Computed values

NbPtS₂Se₂ in Pm (2 GPa) was studied in HSE06+D3(BJ), where its density of states N(E) averaged over approximately E_F ± 0.2 eV equals 0.312 states/eV per atom. the calcium indium oxide Ca₆In₂O in Fm-3m was studied in SevenNet-l3i5 (machine-learned potential), where its incompressibility equals 30 GPa. Within BEEF-vdW, HP1-SiS₂ (-1.2% uniaxial strain parallel to [001]) is found to have a harmonic average of the effective mass of holes over crystal directions of 1.864 mₑ, a strain energy of 0.618 meV atom⁻¹ and a stress along the uniaxial loading direction (positive for tension) of -0.600 GPa. Within DFT-r2SCAN, Y4SeO2 in R-3m (-0.5% biaxial strain in the (11-20) plane) is found to have a calculated bandgap of 0.0 eV. HfTiCoSi2 in I-4m2 was studied in MACE-MPA-0 (machine-learned potential), where its formation energy from the elements equals -0.4 eV atom⁻¹. Cu3Au-type PtNi₃ (+3% uniaxial strain parallel to [110]) was studied in MEAM (force field), where its strain energy equals 7.108 meV atom⁻¹ and its stress along the uniaxial loading direction (positive for tension) equals 6.041 GPa. intermetallic TiAl₂ in I4₁/amd (10 GPa) was studied in DFT-r2SCAN, where its volume per atom equals 15 Å^3/atom. When TiAl2 (Cmmm) at ambient pressure is measured, the volume is 16.09 Å³/atom (diffraction). C₄H₆Cl₁₀Ge₄ in P-1 (+0.5% uniaxial strain parallel to [010]) was studied in rVV10, where its volume per atom equals 19 Å^3/atom. Within WC, Sr₆CTeCl₆ in P4/mmm is found to have a volume per atom of 31 Å^3/atom. Within DFT-r2SCAN, Mg2CdZnO4 in P3m1 (-1.2% biaxial strain in the (0001) plane) is found to have a unit cell dimension a of 3.285 Å, a lattice parameter c of 10.88 Å, a density of 4.742 g/cm^3, an avg. NN distance r_NN of 1.986 Å, a smallest first-neighbour distance of zinc of 1.961 Å and a longest center-to-vertex distance in the Zn coordination polyhedron of 1.993 Å. Pb3SeTe2 in Cmmm (at 6 GPa) was studied in DFT-r2SCAN, where its density of states N(E) averaged over approximately E_F ± 0.2 eV equals 0.483 states/eV per atom. Ca₃MgZn₂N₂As₂ in Pm was studied in DFT-r2SCAN, where its unit cell dimension a equals 6.640 Å, its cell length b equals 3.765 Å, its lattice parameter c equals 7.754 Å, its density equals 4.062 g/cm^3, its avg. NN distance r_NN equals 2.192 Å and its conventional unit cell angle β equals 107.1 deg. InAs in Cmcm was studied in DFT-HSE06 (remark: doubtful: it includes the strain energy of another functional's geometry), where its formation energy from the elements equals -0.1 eV atom⁻¹. In experiments on InAs (zincblende, F-43m), the formation enthalpy is -57.7 kJ/mol (300 K). Within DFT-HSE06, the sodium gold hafnium telluride NaAu₃HfTe₄ in P-43m (+1.2% isotropic strain within the (001) plane) is found to have a calculated minimum direct band gap of 1.632 eV, a harmonic average of the effective mass of holes over crystal directions of 0.352 mₑ, a strain energy of 1.281 meV atom⁻¹ and an average in-plane stress (tensile positive) of 0.572 GPa. Within DFT-r2SCAN, the indium gallium antimonide In₃GaSb₄ in R-3m is found to have a unit cell dimension a of 4.262 Å, a lattice parameter c of 41.29 Å, a density of 6.911 g/cm^3 and an avg. NN distance r_NN of 2.976 Å. the neptunium nickel silicide NpNi₂Si₂ in I4/mmm was studied in WC, where its density of states N(E) averaged over approximately E_F ± 0.4 eV equals 1.636 states/eV per atom and its maximum atom-resolved spin moment equals 3.249 Bohr magnetons. LiIn₅S₄Se₄ in P-42m (+2% uniaxial strain parallel to [110]) was studied in DFT-HSE06, where its calculated bandgap equals 2.1 eV. Ta₂GaC MAX phase (+2% isotropic strain within the (0001) plane) was studied in BLYP, where its density of states N(E) averaged over approximately E_F ± 0.2 eV equals 0.472 states/eV per atom, its strain energy equals 9.462 meV atom⁻¹ and its average in-plane stress (tensile positive) equals 4.718 GPa. Within MACE-MPA-0 (machine-learned potential), intermetallic Pd₃PtCu₄ in P4/mmm (ordered P4/mmm structure with 50% unlike-atom pairs) is found to have a ΔE vs. Im-3m order of 2.318 meV atom⁻¹. Mg₂SSe in P3m1 was studied in DFT-r2SCAN, where its volume per atom equals 24 Å^3/atom. Ba4CdO5 in I4/m was studied in DFT-r2SCAN, where its volume per atom equals 20 Å^3/atom. Within WC, ZrNiSn half-Heusler is found to have a volume per atom of 19 Å^3/atom. Measurements on ZrNiSn (F-43m) find a volume of 19.04 Å³/atom (diffraction). In₃N₂Sb in P31m (+2% uniaxial strain parallel to [0001]) was studied in DFT-r2SCAN, where its strain averaged over the two transverse directions equals -0.585 %. Within DFT-PBEsol, the niobium vanadium oxide NbVO₄ in Pmc2₁ is found to have a unit cell dimension a of 3.001 Å, a cell length b of 4.920 Å, a lattice parameter c of 9.608 Å, a density of 4.866 g/cm^3 and an avg. NN distance r_NN of 1.923 Å. the rubidium iron oxide Rb₃FeO₄ in I4/mmm was studied in DFT (LDA), where its magnetic moment per atom equals 0.6 μB/atom. intermetallic Nb₈Ti₃AlMo₄ in Pm-3m was studied in DFT-PBEsol, where its reflectance R at λ = 589 nm equals 58.20 %, its refractive index at a wavelength of 589 nm equals 3.338, its optical extinction coefficient at a wavelength of 589 nm equals 3.622, its refractive index at a wavelength of 193 nm equals 0.790 and its optical extinction coefficient at a wavelength of 193 nm equals 2.664. the cadmium copper mercury telluride Cd₂CuHgTe₄ in Pmm2 was studied in DFT-r2SCAN, where its formation energy from the elements equals -0.3 eV atom⁻¹. Within DFT-r2SCAN, Ca2OsBiO6 in R-3 (-2% biaxial strain in the (0001) plane) is found to have a calculated bandgap of 0.6 eV. Within EAM (force field), FePtNi4 in C2/m is found to have a volume per atom of 11 Å^3/atom. Pd3In2Sn3 in R-3m was studied in DFT-r2SCAN, where its density equals 9.137 g/cm^3, its avg. NN distance r_NN equals 2.875 Å, its unit cell dimension a equals 6.668 Å, its lattice parameter c equals 12.81 Å and its average nearest-neighbor distance at the 12-coordinate Pd site equals 3.105 Å. D022 VPt₃ in I4/mmm was studied in optPBE-vdW, where its formation energy from the elements equals -0.5 eV atom⁻¹. Experimentally, it has a formation enthalpy of -110 kJ/mol (direct synthesis calorimetry at 1473 K). Within rev-vdW-DF2, TiV₃SSe₇ in Pm (in the TiMo₃SSe₇ lattice) is found to have a magnetic moment per atom of 0.2 μB/atom.